Simulation summary

Calculations on Ti6GaAs in P-6m2 (+2% biaxial strain in the (0001) plane) with RPBE yield a density of states within about 0.2 eV of the Fermi level of 0.905 states/eV per atom.

With PW91, we obtain for Cu3MnSb2 in P4mm a density of states within about 0.2 eV of the Fermi level of 0.396 states/eV per atom, a spin polarisation near the Fermi level of -15.57 % and a largest spin moment on one atom of 3.492 μB.

With PBE, we obtain for delta′-niobium mononitride in P63/mmc ((0001)-plane biaxial strain: +2.4%) a density of states within about 0.2 eV of the Fermi level of 0.241 states/eV per atom and a mean Fermi velocity of 4.778 10⁵ m/s.

Calculations on LaMnZn2 in P4/mmm ((001)-plane biaxial strain: -0.75%) with PBEsol yield a density of states within about 0.2 eV of the Fermi level of 0.762 states/eV per atom, a mean Fermi velocity of 3.800 10⁵ m/s, a spin polarisation near the Fermi level of -11.53 %, a largest spin moment on one atom of 3.340 μB, an energy relative to the unstrained cell of 0.488 meV/atom and a mean in-plane stress, positive in tension of -0.518 GPa.

With PBEsol, we obtain for Hf2Ti3N5 in Immm a density of states within about 0.2 eV of the Fermi level of 0.360 states/eV per atom.

Calculations on MoTi3Si2Ge2 in Pmm2 with r2SCAN yield a density of states within about 0.2 eV of the Fermi level of 0.456 states/eV per atom.

With LDA (VWN), we obtain for CoCu2 in P-3m1 a density of states within about 0.2 eV of the Fermi level of 0.856 states/eV per atom, a mean Fermi velocity of 3.625 10⁵ m/s, a spin polarisation near the Fermi level of -57.71 % and a largest spin moment on one atom of 1.516 μB.

With AM05, we obtain for Fe2AlB2 MAB phase a density of states within about 0.2 eV of the Fermi level of 0.524 states/eV per atom, a spin polarisation near the Fermi level of -12.48 % and a largest spin moment on one atom of 1.228 μB. As measured, it has an ordered moment of 1.3 μB (for Fe, 8 K, neutron powder diffraction).

Calculations on CuAg2Sn in Fm-3m with PBEsol yield a density of states within about 0.2 eV of the Fermi level of 0.211 states/eV per atom and a mean Fermi velocity of 12.15 10⁵ m/s.

Calculations on HfWTi3C5 in R3m (-0.5% biaxial strain in the (0001) plane) with PBE yield a density of states within about 0.2 eV of the Fermi level of 0.229 states/eV per atom, an energy relative to the unstrained cell of 0.983 meV/atom and a mean in-plane stress, positive in tension of -2.880 GPa.

Calculations on TiFe in Pm-3m (+3.6% biaxial strain parallel to (001), zero out-of-plane strain) with LDA (remark: doubtful) yield a density of states within about 0.2 eV of the Fermi level of 0.371 states/eV per atom.

Calculations on Nb2Se5 in I4/mmm (under 4 GPa) with PBEsol yield a density of states within about 0.2 eV of the Fermi level of 0.467 states/eV per atom.

With PBE, we obtain for SiC in P3m1 a density of states within about 0.2 eV of the Fermi level of 0.206 states/eV per atom.

With PBEsol, we obtain for ZnGa2 in Fm-3m a density of states within about 0.2 eV of the Fermi level of 0.333 states/eV per atom and a mean Fermi velocity of 13.20 10⁵ m/s.

With LDA, we obtain for PtCu3 in R-3m (cell parameters taken from CoCu3) a density of states within about 0.2 eV of the Fermi level of 0.297 states/eV per atom and a mean Fermi velocity of 9.430 10⁵ m/s.

With LDA, we obtain for HfNb2CN2 in P3m1 a density of states within about 0.2 eV of the Fermi level of 0.401 states/eV per atom.

Calculations on Hf6GaPb in Pm-3 (on the lattice of Ta6GaPb) with PBE yield a density of states within about 0.2 eV of the Fermi level of 0.987 states/eV per atom.

Calculations on MnP-type NiSi in Pnma (at 2.5 GPa) with TPSS yield a density of states within about 0.2 eV of the Fermi level of 0.247 states/eV per atom.

Calculations on WReSSe3 in P3m1 (at 4 GPa) with PBE+D3(BJ) yield a density of states within about 0.2 eV of the Fermi level of 0.506 states/eV per atom and a largest spin moment on one atom of 0.000 μB.

Calculations on PtNiGe2 in Pmc21 with LDA yield a density of states within about 0.2 eV of the Fermi level of 0.285 states/eV per atom.

With MS2, we obtain for Y4BiAsO4 in C2/m (uniaxial strain ε = -4.5% along [010]) a density of states within about 0.2 eV of the Fermi level of 0.134 states/eV per atom, an energy relative to the unstrained cell of 11.10 meV/atom and a uniaxial stress, positive in tension of -3.865 GPa.

With LAK, we obtain for Ta3Ti2C5 in I4/mmm a density of states within about 0.2 eV of the Fermi level of 0.280 states/eV per atom.

With r²SCAN+SOC, we obtain for Tl2BC2 in I4/mmm a density of states within about 0.2 eV of the Fermi level of 0.278 states/eV per atom.

With PBE+D3(BJ), we obtain for LiMg2Ag in Fm-3m a density of states within about 0.2 eV of the Fermi level of 0.332 states/eV per atom and a mean Fermi velocity of 10.47 10⁵ m/s.